DFT results

Q: What does r²SCAN+rVV10 give for Cs2Ba4I9 in P-1 (remark: the crystal is unstable)?
A: The iodine loss energy referenced to the elemental solid is 3.12 eV per I atom.

Q: What does HSE06 give for MgMoO₄ in Amm2, No. 38?
A: The net spin moment is 0.0 Bohr magnetons per atom.

Q: What does r2SCAN give for BiMn₆O₈ in Fm3̄m, No. 225?
A: The crystallographic density Dx is 6.13 g cm⁻³, the formation energy ΔEcp relative to the most competing phases is 356 meV per atom, the E_coh is 4.55 eV atom⁻¹ and the N(EF) is 0.19 per eV per atom.

Q: What does PBE give for Sm₂RhIn in Fm3̄m, No. 225?
A: The ΔHf is -0.5 eV atom⁻¹.

Task: estimate the r²SCAN+rVV10 result for Li₂HfI₆ in R3, No. 146.
Answer: crystallographic density Dx 5.24 g cm⁻³ and E_coh 3.24 eV atom⁻¹

Q: What does HSE06 give for Li₂BeSiS₄ in I4̄, No. 82?
A: The calculated Eg^dir is 4.23 eV and the crystallographic density Dx is 2.10 g cm⁻³.

Q: What does r2SCAN give for Mg₂Mo₃O₁₁ in P3, No. 143?
A: The ΔHf is -2.3 eV atom⁻¹.

Q: What does PBE give for ordered Sn₀.₂Ge₀.₈Te in R3m, No. 160?
A: The calculated band gap is 0.5 eV.

Task: estimate the r2SCAN result for VMnRhGa in I4̄m2, No. 119.
Answer: shear modulus 62 GPa and elastic modulus (E) 164 GPa

Q: What does HSE06 give for RbMgP in P6₃/mmc, No. 194?
A: The calculated Eg^dir is 1.61 eV.

Task: estimate the r2SCAN result for Nb₅Ir₁₃Pd₂ in I4/mmm, No. 139.
Answer: V/N 15 Å3/atom

Q: What does r²SCAN+U give for Ba₂MnScO₅ in Pnma, No. 62?
A: The crystallographic density Dx is 5.64 g cm⁻³ and the formation energy ΔEcp relative to the most competing phases is 13 meV per atom.

Task: estimate the r2SCAN result for Fe4HfN5 in P3m1.
Answer: V/N 11 Å3/atom

Q: What does r2SCAN give for La2RhIn8 in P4/mmm (no spin)?
A: The V/N is 25 Å3/atom.
In the lab, La2RhIn8 (P4/mmm) shows a volume of 24.77 Å³/atom (293 K, diffraction).

Q: What does PBE give for Li₂Ni₂ZnGa₃ in Pn3̄m, No. 224?
A: The crystallographic density Dx is 6.56 g cm⁻³, the E_coh is 3.08 eV atom⁻¹ and the N(EF) is 0.30 per eV per atom.

Q: What does PBE give for La₂Fe₂S₅ in P2₁, No. 4?
A: The crystallographic density Dx is 5.00 g cm⁻³, the formation energy ΔEcp relative to the most competing phases is 126 meV per atom and the E_coh is 5.06 eV atom⁻¹.
Experiment gives La2Fe2S5 (Cmc21) a density of 4.76 g/cm³ (directly measured density).

Task: estimate the r²SCAN+U result for LiZnFeV₂O₈ in Cm, No. 8.
Answer: ΔHf -2.2 eV atom⁻¹

Q: What does HSE06 give for BeF₂ in P6₂22, No. 180?
A: The calculated band gap is 10.4 eV.

Q: What does HSE06 give for Na2RuTaO6 in P21/c?
A: The ΔHf is -2.0 eV atom⁻¹.

Task: estimate the PBE result for SrLaMg₂ in Fm3̄m, No. 225.
Answer: V/N 34 Å3/atom

Task: estimate the PBE result for HfRuTe in F4̄3m, No. 216.
Answer: crystallographic density Dx 10.82 g cm⁻³, formation energy ΔEcp relative to the most competing phases 72 meV per atom, E_coh 5.79 eV atom⁻¹ and N(EF) 0.01 per eV per atom

Q: What does r²SCAN+rVV10 give for U₃HfSb₅ in P6₃/mcm, No. 193?
A: The net spin moment is 0.9 Bohr magnetons per atom.

Task: estimate the r2SCAN result for YMnFe₄S₄ in P2/m, No. 10.
Answer: V/N 16 Å3/atom

Task: estimate the r²SCAN+U result for Mg₂Fe₃CrO₈ in R3̄m, No. 166.
Answer: V/N 11 Å3/atom

Q: What does r2SCAN give for Nb₅Ni₂Os₁₁ in Cmmm, No. 65?
A: The ΔHf is -0.1 eV atom⁻¹.

Task: estimate the r²SCAN+U result for FeVSbO₆ in P4₂nm, No. 102.
Answer: largest atomic magnetic moment 4.01 μ_B, magnetization 0.00 T and energy change from FM to the most stable non-FM ordering -27 meV per magnetic atom

Q: What does r²SCAN+rVV10 give for Li2MnSe2 in P-42m?
A: The ΔHf is -1.1 eV atom⁻¹.

Task: estimate the r2SCAN result for AlB2-type GdB₂.
Answer: largest atomic magnetic moment 7.09 μ_B, magnetization 2.31 T, spin polarization ratio at the Fermi energy (absolute value) 37 % and energy change from FM to the most stable non-FM ordering 17 meV per magnetic atom

Q: What does HSE06 give for SrZn(CO₃)₂ in R3̄, No. 148?
A: The V/N is 12 Å3/atom.

Task: estimate the PBE result for Tl₂WO₄ in P3̄m1, No. 164.
Answer: crystallographic density Dx 7.21 g cm⁻³, formation energy ΔEcp relative to the most competing phases -161 meV per atom and E_coh 5.21 eV atom⁻¹
When Tl2WO4 (hexagonal) is measured, the density is 7.854 g/cm³.

Q: What does r2SCAN give for K₃NaTh₂O₆ in C2/c, No. 15?
A: The crystallographic density Dx is 5.45 g cm⁻³, the formation energy ΔEcp relative to the most competing phases is 1 meV per atom and the E_coh is 5.53 eV atom⁻¹.

Task: estimate the r2SCAN result for B2 SmRh.
Answer: ΔHf -0.8 eV atom⁻¹